At the PBEsol level, Zr2RuHg in P4/mmm shows a formation energy of -0.43 eV/atom.
At the rSCAN level, Ba$_2$Ga$_3$Sn in Pmm2, #25 shows a density of states within about 0.2 eV of the Fermi level of 0.435 states/eV per atom.
According to PBEsol, TiNi (nickel titanium) in Pnma, #62 (remark: doubtful: the average over energy may be far from the value at the Fermi level itself, and can even change the other way) has a density of states within about 0.2 eV of the Fermi level of 0.943 states/eV per atom.
According to r2SCAN, AgPdSn in Pmc21 (on the lattice of AgInSn) has a mean distance to the nearest neighbour of 2.773 Å and a mean distance from the Pd site to its 7 nearest neighbours of 2.864 Å.
At the r2SCAN level, Au$_3$GeS$_4$ in I$\bar{4}$2m, #121 shows a density of 7.525 g/cm³, a mean distance to the nearest neighbour of 2.343 Å, a lattice constant a of 5.608 Å, a lattice constant c of 11.11 Å and a mean distance from the Au site to its 4 nearest neighbours of 2.478 Å.
At the r²SCAN+D3(BJ) level, Ba$_2$GaNbO$_6$ in Fm$\bar{3}$m, #225 shows a lowest optical phonon at the zone centre (negative if imaginary) of 133.0 cm⁻¹, a mean electronic relative permittivity of 4.708, a long-wavelength refractive index (mean over directions) of 2.170 and a birefringence (extraordinary less ordinary index) of 0.000.
At the LC-ωPBE level, zinc-blende SiGe (under biaxial strain of +1.2% in the (111) plane) shows a computed band gap of 5.29 eV. When Si0.5Ge0.5 (alloy, amorphous) is measured, the optical gap is 1.45 eV (film, hydrogenated a-Si,Ge:H, about 50 at.% Ge, glow discharge, Tauc plot).
According to GAM, Ag$_2$Ga$_2$S$_3$Se in C2, #5 has a formation energy of -0.47 eV/atom.
According to rVV10, Mo$_3$HfS$_7$Te in P3m1, #156 has an elastic constant C33 of 58.33 GPa, an elastic constant C44 of 10.03 GPa and a Poisson's ratio (Hill average) of 0.282.
According to PBEsol, Zn$_3$C in R$\bar{3}$m, #166 has a volume of 13.3 Å³/atom.
According to r²SCAN+SOC, Ca$_3$Al$_2$O$_6$ (tricalcium aluminate) in I4/mmm, #139 (at 6 GPa) has a volume of 11.1 Å³/atom. Experiment gives Ca3Al2O6 (Pm-3m) at ambient pressure a volume of 13.43 Å³/atom (diffraction).
At the AM05 level, Sc$_2$Fe$_3$Ir in R$\bar{3}$m, #166 shows a net magnetic moment of 0.80 μB/atom.